Calculated properties

* Zn2STe [P3m1, no. 156], +1% biaxial strain in the (0001) plane: DFT-PBEsol out-of-plane strain ε_⊥ for the (0001) orientation -0.565 %
* antifluorite sodium oxide: PET-OMAD-S (machine-learned potential) cell volume per atom 14.2 Å³ per atom; vs expt.: volume = 14.25 Å³/atom (diffraction)
* sodium azide [R-3m, no. 166]: PET-OMAD-S (machine-learned potential) cell volume per atom 14.7 Å³ per atom
* Zr2HfCN2 [I4/mmm, no. 139]: PET-OMAD-S (machine-learned potential) B_0 237 GPa